Computed values

Calculations on LaPd2As2 in I4/mmm with DFT (PBE) yield a density of electronic states g(E) within roughly 0.2 eV on either side of the Fermi level of 0.293 states/eV per atom.
Calculations on the (110) tetragonal LiCuO surface in I4/mmm (12.0 Å film) with PBE+D3 yield a calculated lowest direct bandgap of 1.621 eV.
With DFT-LDA, we obtain for CuAu-ordered InGaSb2 in P-4m2 a cell volume per atom of 30.7 Å3/atom.
Calculations on monoclinic Lu4SO5 in C2 with r2SCAN meta-GGA yield an ε_∞ (isotropic average) of 4.366 and a direction-averaged n(0) of 2.090.
Calculations on neutral Cu on the Mo site (next to 8 Al and 2 Cu) in tetragonal Mo2CuNiAl8 in P4/mmm (24-atom cell) with r2SCAN meta-GGA yield a density of electronic states g(E) within roughly 0.4 eV on either side of the Fermi level of 0.324 states/eV per atom.
Calculations on the (110) orthorhombic CoCu3 surface in Pmmm (4.1 Å film) with PET-OMat-S (machine-learned potential) yield a surface formation energy of 1.54 J m-2.
With DFT-LDA, we obtain for a neutral S interstitial in SnPtS2Se2 in P-3m1 (24-atom cell, from the pure elements) (remark: doubtful: it includes the strain energy of another functional's geometry) a ΔE_f of 1.34 eV.
Calculations on As substituting for C (site 5 of 5) in trigonal TaSi4C5 in P3m1 (1 in 20) with DFT (PBE) (remark: doubtful: it includes the strain energy of another functional's geometry) yield an energy of substitution of 2.87 eV.
Calculations on trigonal TiMoN2 in P-3m1 with DFT (PBE) yield a cell volume per atom of 9.9 Å3/atom.
Calculations on Si substituting for P in BP in I-4m2 (under +1.6% of biaxial strain in the (001) plane, 1 in 16) with BLYP+D3(BJ) yield a calculated largest eigenvalue gap in the neighborhood of the Fermi level of 1.136 eV and a calculated HOMO-LUMO gap of 0.000 eV. When undoped BP (adamantine, F-43m) is measured, the band gap is 2.0 eV (300 K).
Calculations on a neutral O interstitial in GaAlO3 in R3 (40-atom cell, from the pure elements) with r2SCAN meta-GGA (remark: doubtful: it includes the strain energy of another functional's geometry) yield a ΔE_f of 2.32 eV.
Calculations on Hf substituting for Sb in trigonal Ge2Sb2Te5 (1 in 8) with PET-OMat-S (machine-learned potential) (remark: doubtful: it includes the strain energy of another functional's geometry) yield an energy of substitution of -1.57 eV.
With DFT (PBEsol), we obtain for the (001) surface of MnFe2Co2 in Immm (18.4 Å film) (remark: doubtful) a density of electronic states g(E) within roughly 0.2 eV on either side of the Fermi level of 1.396 states/eV per atom, a spin polarization around the Fermi energy of -24.59 % and a max. atomic spin moment m_s of 1.813 μB.
With PBE+D3(BJ), we obtain for Ag a cell volume per atom of 16.9 Å3/atom. As measured, it has a volume of 16.87 Å³/atom (diffraction).
With PBE+D3(BJ), we obtain for neutral Se on the Sn site in rhombohedral SnPt2Se6 in R-3 (36-atom cell, from the pure elements) a ΔE_f of 1.72 eV.
With DFT (PBEsol), we obtain for the (110) tetragonal BNbO4 surface in I41/amd (8.9 Å film) (remark: doubtful: it includes the strain energy of another functional's geometry) a surface formation energy of 1.57 J m-2.
Calculations on Cd substituting for Ga in tetragonal Cu2InGaSe4 in I-4 (1 in 4) with DFT (PBEsol) yield a calculated HOMO-LUMO gap of 0.000 eV.
Calculations on a neutral Cs-site vacancy in cubic Cs2AgBiF6 in Fm-3m (30-atom cell) with HSE06 hybrid DFT (remark: doubtful: the k-mesh, or the interpolation on it, may be too coarse) yield a calculated largest eigenvalue gap in the neighborhood of the Fermi level of 4.084 eV.
With DFT (PBE), we obtain for the (11-20) surface of CoPd in R-3m (4.0 Å film) a surface formation energy of 1.75 J m-2.
Calculations on cubic PdSi in P213 with optB88-vdW yield a calculated E_gap of 0.00 eV. Experimentally, PdSi (B31, Pnma) has a band gap of 0 eV (a metal, no gap).
Calculations on the (11-20) trigonal CdZnSe2 surface in P3m1 (6.3 Å film) with PBE0@PBE yield an EA of 3.45 eV.
Calculations on a freestanding sheet of monoclinic HfSn2Se6 in C2/m (1 layer) with optB88-vdW yield a m_e* of 0.42 m_0.
With PET-OMat-S (machine-learned potential), we obtain for the (10-10) rhombohedral NiPt surface in R-3m (4.7 Å film) a surface formation energy of 1.93 J m-2.
Calculations on AlN in F-43m with DFT (PBE) yield an ε_∞ (isotropic average) of 4.618, a direction-averaged n(0) of 2.149 and a signed birefringence (n_ε − n_ω) of 0.000. As measured, it has an electronic permittivity of 4.2 (zinc blende). As measured, AlN (P63mc) has a refractive index of 2.154 (at 589 nm).
With DFT (PBE), we obtain for orthorhombic Ru2NiAl3 in Cmmm (remark: doubtful) a density of electronic states g(E) within roughly 0.2 eV on either side of the Fermi level of 0.255 states/eV per atom.
With HSE06@PBE, we obtain for Ge substituting for Si in tetragonal Hf2SnSiO8 in I-4m2 (1 in 4) a calculated largest eigenvalue gap in the neighborhood of the Fermi level of 5.142 eV and a calculated HOMO-LUMO gap of 5.142 eV.
Calculations on the (101) tetragonal TiNiSi4 surface in P4/mmm (9.5 Å film) with MACE-MPA-0 (machine-learned potential) yield a surface formation energy of 1.29 J m-2.
With HSE06@PBE, we obtain for cubic Cs2TeCl6 in Fm-3m a calculated lowest direct bandgap of 3.491 eV.
Calculations on ZrRuP in P31m with r2SCAN meta-GGA yield a density of electronic states g(E) within roughly 0.4 eV on either side of the Fermi level of 0.480 states/eV per atom.
Calculations on WNb2MoO10 in P-4m2 with CHGNet 0.3.0 (machine-learned potential) yield a cell volume per atom of 15.0 Å3/atom.
Calculations on a freestanding sheet of monoclinic WMoO6 in Pm (1 layer) with HSE06@PBE yield a calculated lowest direct bandgap of 3.783 eV.
With MACE-MPA-0 (machine-learned potential), we obtain for monoclinic Mg4ZnO5 in C2/m an isotropic shear modulus μ (Hill approximation) of 99.84 GPa and a Hill-averaged Young's modulus of 245.7 GPa.